FeTeCl7 (P1): theory against experiment

Volume. Calculations give 28.01 Å³/atom with r2SCAN+rVV10, 28.07 Å³/atom with r2SCAN+D3(BJ), 28.16 Å³/atom with r2SCAN+U+rVV10, 28.26 Å³/atom with PET-OMat-S+D3(BJ) (machine-learned potential) and 27.72 Å³/atom with rev-vdW-DF2. Experiment gives 29.35 Å³/atom (diffraction).